{"formula": "sodium-doped ZnO with a dopant concentration of 10^15.9 cm⁻³, annealed at 900 °C after growth at 1100 °C, an anion share of 1 and a hydrogen partial pressure of 10^0 bar", "xc": "VASP (PBEsol)", "remark": "hydrogen from H2 or its compound with the anion, whichever gives it the lower chemical potential", "position of the Fermi level at room temperature [eV]": 0.244, "acceptor ionization energy [eV]": 0.234, "log10 concentration at the solubility limit (at./cm³)": 20.66, "dopant supersaturation [eV]": -1.63}
{"formula": "Heusler Ru2TaGa", "xc": "r2SCAN", "magnetization M [μ_B/atom]": 0.00}
{"formula": "Ba2SbH(001) surface", "sg": "P4/nmm, tetragonal", "xc": "r2SCAN+rVV10", "E_vac − E_VBM [eV]": 2.57}
{"formula": "lead chlorobromide (PbBrCl)", "sg": "Pnma, orthorhombic", "xc": "r2SCAN+rVV10", "volume per atom [Å3/atom]": 27.1}
{"formula": "In2Re3Se6", "sg": "C2/c, monoclinic", "xc": "r2SCAN", "volume per atom [Å3/atom]": 24.2}
{"formula": "LaIr", "sg": "Cmcm, orthorhombic", "xc": "PBE", "density [g/cc]": 11.33, "atomisation energy per atom [eV atom⁻¹]": 6.44, "N(EF) [per eV per atom]": 0.24}
{"formula": "ZnS2O6F2", "sg": "I-4, tetragonal", "xc": "r2SCAN", "magnetization M [μ_B/atom]": 0.00}
{"formula": "CsScO2", "sg": "P21/m", "xc": "r2SCAN", "volume per atom [Å3/atom]": 21.6}
{"formula": "Si(111) terminated with 2/3 H and 1/3 Cl under −1% strain", "xc": "Our DFT code (LDA)", "grafting energy [eV per site]": -0.245, "ionization energy I [eV]": 5.18, "electron affinity (E_vac − EC) [eV]": 4.80}
{"formula": "TbRu2P2", "sg": "I4/mmm", "case": "interstitial H", "xc": "PBE", "remark": "4f moments left out", "Eb of one added H atom [eV]": -0.80, "ΔV_rel(H_i) [Å3]": 3.4, "M_tot(host cell + one H atom) − M_tot(host cell) [μB]": 0.00}
{"formula": "AgAuO2(100) surface", "sg": "C2/m, monoclinic", "xc": "r2SCAN+rVV10", "surface energy [J m-2]": 0.43}
{"formula": "ZnTe doped to 10^16.75 cm⁻³ with arsenic and grown at 750 °C with the anion chemical potential a fraction 0.55 of the way from the anion-poor to the anion-rich limit", "xc": "VASP (PBEsol with hybrid band edges)", "remark": "in holes, at the solubility limit", "doping limit in cm⁻³ (log10)": 18.35}
{"formula": "L21 YPd2In", "xc": "r2SCAN", "magnetization M [μ_B/atom]": 0.00}
{"formula": "ordered Hg0.5Cd0.5O", "sg": "R-3m, rhombohedral", "xc": "r2SCAN+rVV10", "formation enthalpy [eV atom⁻¹]": -0.89}
{"formula": "CrB-type LaGa", "sg": "Cmcm, orthorhombic", "xc": "PBE", "density [g/cc]": 6.18, "atomisation energy per atom [eV atom⁻¹]": 4.02, "N(EF) [per eV per atom]": 0.91}
{"formula": "potassium tetrafluorocuprate(II) (K2CuF4)", "sg": "Cmce, orthorhombic", "xc": "r2SCAN", "volume per atom [Å3/atom]": 15.4, "measured": "volume 15.85 Å³/atom (diffraction)"}
{"formula": "CsPd3Pb2", "sg": "P-3m1", "case": "(0001) surface, another cut", "xc": "r2SCAN+rVV10", "surface energy [J m-2]": 0.55}
{"formula": "NaCl·H2O", "sg": "Pmma, orthorhombic", "xc": "r2SCAN+rVV10", "self-trapping energy of the hole polaron [eV]": 1.20, "single-particle level of the hole polaron measured from the VBM [eV]": 3.09}
{"formula": "SnI2", "sg": "P-3m1", "case": "(0001) surface", "xc": "r2SCAN+rVV10", "semilocal IP [eV]": 5.53, "semi-local DFT electron affinity (EA) [eV]": 3.69, "measured": "SnI2 (C2/m): ionisation energy 5.64 eV (film, UPS)"}
{"formula": "lanthanum oxide bromide (LaOBr)", "sg": "P4/nmm, tetragonal", "xc": "r2SCAN+rVV10", "magnetization M [μ_B/atom]": 0.00}
{"formula": "Y3BiO4Br4", "sg": "Pmm2", "xc": "r2SCAN+rVV10", "self-trapping energy of the hole polaron [eV]": 0.30, "single-particle level of the hole polaron measured from the VBM [eV]": 1.49}
{"formula": "Cr2BrCl4F", "sg": "P1", "xc": "r2SCAN+rVV10", "density [g/cc]": 3.25, "decomposition energy (negative if stable) [meV/atom]": 41, "atomisation energy per atom [eV atom⁻¹]": 3.61}
{"formula": "WSe2 doped to 10^20.65 cm⁻³ with niobium and grown at 1100 °C with the anion chemical potential a fraction 0.76 of the way from the anion-poor to the anion-rich limit", "xc": "VASP (PBEsol with hybrid band edges)", "remark": "in holes, at the solubility limit", "doping limit in cm⁻³ (log10)": 20.83}
{"formula": "Ac2(AsO3)(AsO4)", "sg": "Pm, monoclinic", "xc": "GW (G₀W₀@r2SCAN)", "calculated Eg [eV]": 5.56}